Calculated properties

PbO, free-standing 2D crystal, +2.4% uniaxial strain in its plane, at right angles to a shortest lattice vector by GLLB-SC → electron effective mass 0.45 m_e
In2YAlN4 [C2] by r2SCAN → volume 14.7 Å³/atom
Au4Ga4SSe7 [P3m1] by r2SCAN+D3(BJ) → volume 25.6 Å³/atom
MgCd2ZnO4 [Pm], +1.2% biaxial strain in the (001) plane by MACE-MPA-0 (machine-learned potential) → volume 14.5 Å³/atom
Hf3N2 [R3m] by r2SCAN → density of states within about 0.2 eV of the Fermi level 0.516 states/eV per atom
CoNiF4 [Cmmm], +3.6% biaxial strain in the (001) plane, other dimensions held by mBJ → magnetic moment 0.17 μB/atom
RbCdBr3 [P6_3mc] by rSCAN → energy relative to the Pm-3m structure -18.77 meV/atom
BaCaZr2O6 [Pmm2] by PBE → density 5.103 g/cm³, mean distance to the nearest neighbour 2.175 Å, lattice constant a 4.176 Å, lattice constant b 8.335 Å, mean distance from the Zr site to its 5 nearest neighbours 2.083 Å
Nb2W5 [C2/m], -1% biaxial strain in the (010) plane by PBEsol → volume 15.9 Å³/atom
AlB2As3 [P-6m2], at 6 GPa by PBE+D3(BJ) → change in volume -9.360 %
InGa3AlP5 [R3m], +1.5% biaxial strain in the (0001) plane by PET-OMat-S (machine-learned potential) → volume 22.4 Å³/atom
Mg2ZnO3 [I4/mmm], +0.8% biaxial strain in the (001) plane by optB88-vdW → hole mass (harmonic mean over directions) 0.940 m_e, energy relative to the unstrained cell 1.145 meV/atom, mean in-plane stress, positive in tension 2.341 GPa
SrCaNi4O8 [Pmmn] by PBE+U → volume 12.1 Å³/atom
ordered Si0.5Ge0.5 [Ama2], -1.6% uniaxial strain along [100] by GFN1-xTB (tight binding) (remark: without LO-TO splitting) → highest zone-center phonon 441 cm-1 [measured: Si0.5Ge0.5 (diamond-type random alloy, Fd-3m): highest zone-centre phonon = 490 cm⁻¹ (film, 300 K, Raman scattering)]
GaSbSeTe2 [R3m] by LDA (remark: without LO-TO splitting) → highest zone-center phonon 188 cm-1
MnMoN2 [P-6m2] by MACE-MPA-0 (machine-learned potential) (remark: not the ground state) → bulk modulus 267 GPa
AlTaO4 [I-4m2] by PBE → lattice constant a 3.838 Å, lattice constant c 9.586 Å, density 6.394 g/cm³, mean distance to the nearest neighbour 1.951 Å, shortest distance from O to its first shell of neighbours 1.938 Å, longest distance from O to its first shell of neighbours 2.007 Å [measured: AlTaO4 (alumotantite, Pbcn): density = 7.47 g/cm³]
TaWO5 [Amm2], on the lattice of RuWO5 by PBEsol → density of states within about 0.2 eV of the Fermi level 0.307 states/eV per atom
cubic perovskite NaMgF3 by r2SCAN → formation energy -3.46 eV/atom [measured: NaMgF3 (Pnma): formation enthalpy = -1716 kJ/mol (298 K)]
SnSiO4 [P21] by HSE06@PBE → calculated smallest direct gap 4.379 eV
Ca2Cu [Pnma], +2.4% uniaxial strain along [100] by PBEsol (remark: doubtful) → uniaxial stress, positive in tension 0.573 GPa
CdHgSTe [P3m1], +1% biaxial strain in the (0001) plane by PBEsol → strain normal to the (0001) plane -0.812 %
Ir2CoNi5Si8 [Pm], at 6 GPa by PET-OMAD-S (machine-learned potential) → volume 12.1 Å³/atom
y-Y2Si2O7 by r2SCAN+rVV10 → bulk modulus 118 GPa [measured: Y2Si2O7 (γ, P21/c): bulk modulus = 112 GPa (ceramic)]
BaMgVO4 [I4mm] by PBEsol (remark: doubtful: it includes the strain energy of another functional's geometry) → formation energy -2.43 eV/atom
MoS2, sheet by SCAN → ionization potential 6.18 eV
BaSnO2S [P4/mmm] by PBE (remark: doubtful: it includes the strain energy of another functional's geometry) → formation energy -1.57 eV/atom
LaAl4 [I4/mmm], on the lattice of SrAl4 by RPBE → lowest optical phonon at the zone centre (negative if imaginary) 79.57 cm⁻¹
LaMn2Ge2 [I4/mmm], spins ferromagnetic by PBE (remark: doubtful: it includes the strain energy of another functional's geometry) → formation energy -0.40 eV/atom
Y2ZrN2S2 [P-6m2] by PBE → lattice constant a 3.611 Å, lattice constant c 11.72 Å, density 4.534 g/cm³, mean distance to the nearest neighbour 2.461 Å
Al2GeSiO7 [Cm] by optB88-vdW (remark: doubtful: it includes the strain energy of another functional's geometry) → formation energy -2.82 eV/atom
PtNi6CuAl8 [Pmmm] by LDA → formation energy -0.69 eV/atom